DFT results

Calculations on As₄CrFe₂Mo (#6) with PBEsol yield a magnetic moment of 0.5 μB per atom.

Calculations on ordered AlP₀.₂₅As₀.₇₅ (#38) with rSCAN yield a calculated VBM–CBM gap of 1.6 eV.

Calculations on GdNi₂P₂ (#139) (+0.8% uniaxial strain along [100]) with PBEsol yield a lattice parameter c of 9.293 angstrom, a density of 8.062 g/cm³, an average distance from each atom to its closest neighbor of 2.394 angstrom, a shortest Ni nearest-neighbour distance of 2.251 angstrom, a longest Ni bond length in the first coordination shell of 2.263 angstrom and an average transverse strain of -0.194 %.

Calculations on C₄H₁₀Cl₂N₁₀Zn (#15) (+3.6% biaxial strain in the (001) plane, other dimensions held) with HSE06+D3 yield a calculated VBM–CBM gap of 5.7 eV.

Calculations on PbBiPO6 (P312) (on the lattice of BaBiPO6) with r2SCAN yield an average distance from each atom to its closest neighbor of 1.887 angstrom and a mean bond length between the Pb site and its 6 nearest neighbours of 2.675 angstrom.

With r2SCAN+D3(BJ), we obtain for Sb2Ga2Se3Te3 (P2/m) a heat of formation of -0.2 eV per atom.

With r2SCAN, we obtain for B₂InNSb₂ (#156) a density of 6.181 g/cm³, an average distance from each atom to its closest neighbor of 2.014 angstrom, a cell length a of 3.667 angstrom, a lattice parameter c of 9.089 angstrom and a mean bond length between the In site and its 3 nearest neighbours of 2.240 angstrom.

With LDA, we obtain for CuNCO (Cm) (+2.4% uniaxial strain along [010]) (remark: doubtful) a directional harmonic mean hole mass ⟨1/m_h*⟩⁻¹ of 3.912 m_0.

Calculations on CP₄Si₂ (#41) (+3.6% shear strain between [010] and [100]) with PBEsol yield a density of states within about 0.4 eV of the Fermi energy of 0.156 states/eV per atom, a strain energy per atom of 0.455 meV atom⁻¹ and a shear stress of 0.212 GPa.

Experiment gives Co (Fm-3m) a volume of 11.17 Å³/atom (diffraction). Calculations on cobalt metal (#225) with PBEsol yield a volume per atom of 10 Å³ per atom.

Calculations on Au₂Ga₃Zn₃ (#155) with LDA yield a heat of formation of -0.1 eV per atom.

In the lab, BaCrO4 (Pnma) at ambient pressure shows an optical gap of 2.63 eV (at an unstated temperature). With PBEsol, we obtain for barium chromate(VI) (#88) (at 5 GPa) a calculated VBM–CBM gap of 2.5 eV.

With PBEsol, we obtain for Cu₂Mn (#71) a magnetic moment of 1.2 μB per atom.

Calculations on MgOS (#44) with PBEsol yield a volume per atom of 14 Å³ per atom.

With mTASK, we obtain for Ta2NbMo3 (I4/mmm) a density of states within about 0.4 eV of the Fermi energy of 0.683 states/eV per atom.

Calculations on Al₄GaN₂Sb₃ (#160) with PBEsol yield a heat of formation of 0.0 eV per atom.